Calculated properties

crystal; symmetry; case; method; remark; highest Γ-point phonon frequency [cm^-1]; measured
CuAu-ordered Ga₂SbAs; #115; +1.6% biaxial strain in the (100) plane; PET-OMat-S (machine-learned potential); without LO-TO splitting; 226; -
PtNiAuZn; #216; -; PET-OMat-S (machine-learned potential); without LO-TO splitting; 179; -
2H-CuGaO₂; -; -; PBE; without LO-TO splitting; 717; CuGaO2 (rhombohedral delafossite, R-3m): highest zone-centre phonon = 729 cm⁻¹ (Raman spectroscopy)
B3 AlSb; -; +1.6% uniaxial strain along [110], other dimensions held; PET-MAD-S 1.6 (machine-learned potential); without LO-TO splitting; 302; unstrained AlSb (F-43m): highest zone-centre phonon = 319 cm⁻¹ (infrared reststrahlen reflectivity)
InAlAsBi; #6; -; r2SCAN; without LO-TO splitting; 321; -
Pt₂Si₃; #194; -1.5% biaxial strain in the (0001) plane; PBE; without LO-TO splitting; 348; -
rock-salt TiN; -; -; rev-vdW-DF2; without LO-TO splitting; 525; -
tetragonal SrC₂; #139; +1.5% uniaxial strain along [110]; r2SCAN; without LO-TO splitting; 1907; unstrained SrC2 (I4/mmm): highest zone-centre phonon = 1850 cm⁻¹ (powder)
LaTiAl2O6; I-42m; -; MACE-MPA-0 (machine-learned potential); without LO-TO splitting; 766; -
rock-salt CaTe; #225; +2% uniaxial strain along [001], other dimensions held; r2SCAN; without LO-TO splitting; 160; -
Ta₂GaAl; #65; -; MACE-MPA-0 (machine-learned potential); without LO-TO splitting; 259; -
CaZn₂P₂; #164; -3% biaxial strain in the (10-10) plane; PBEsol; without LO-TO splitting; 321; -
MgY₂S₄; #187; -; PET-OMat-S (machine-learned potential); without LO-TO splitting; 426; -
MoOs₂Al; #225; -; r2SCAN+rVV10; without LO-TO splitting; 325; -
Na₄TiP₂O₉; #67; +1% uniaxial strain along [001]; PET-OMAD-S (machine-learned potential); without LO-TO splitting; 1144; -
Sr₃In; #225; -; PET-OMAD-S (machine-learned potential); without LO-TO splitting; 117; -
NbWS₄; #187; +4.5% biaxial strain in the (0001) plane, other dimensions held; PBE+D3(BJ); without LO-TO splitting; 404; -
BiI3; -; sheet; PBE; without LO-TO splitting; 142; -
NaMgBO₃; #15; -; PBE; without LO-TO splitting; 1219; -
Ga3AsSb2; I-4m2; -2.4% uniaxial strain along [001]; r2SCAN; "doubtful: the differences between the cells may be largely numerical noise or rounding; without LO-TO splitting"; 244; -
InGa₃Sb₄; #38; -; PBEsol; without LO-TO splitting; 212; -
theta-Al2O3; C2/m; +3.38% shear strain between [001] and [010]; MACE-MPA-0 (machine-learned potential); without LO-TO splitting; 796; unstrained Al2O3 (corundum, R-3c): highest zone-centre phonon = 751 cm⁻¹ (ceramic, Raman backscattering)
hexagonal LiO; #194; -0.75% biaxial strain in the (0001) plane; PBEsol; without LO-TO splitting; 829; unstrained LiO (P63/mmc): highest zone-centre phonon = 790 cm⁻¹ (powder, Raman)
Pb₂SeTe; #99; +1% uniaxial strain along [001], other dimensions held; r2SCAN; without LO-TO splitting; 110; -
KMgAs; #129; -; PBEsol; without LO-TO splitting; 296; -
Mg3HgSTe3; Pmm2; -; PET-OMat-S (machine-learned potential); without LO-TO splitting; 328; -
Ag2Mg2CO; R3m; -; MACE-MPA-0 (machine-learned potential); without LO-TO splitting; 440; -
CdHg₃STe₃; #25; +0.75% uniaxial strain along [100]; PET-OMAD-S (machine-learned potential); without LO-TO splitting; 232; -
monoclinic Na₂CO₃; -; -0.75% biaxial strain in the (001) plane; PBE; without LO-TO splitting; 1411; Na2CO3 (C2/m): highest zone-centre phonon = 1425 cm⁻¹ (film, 80 K, infrared absorption)
rock-salt KCl; Fm-3m; -; PBE; without LO-TO splitting; 126; highest zone-centre phonon = 145.4 cm⁻¹
ReSTe; P-6m2; -; PBE+D3(BJ); without LO-TO splitting; 367; -
θ-TaN; -; -; PBE; without LO-TO splitting; 528; -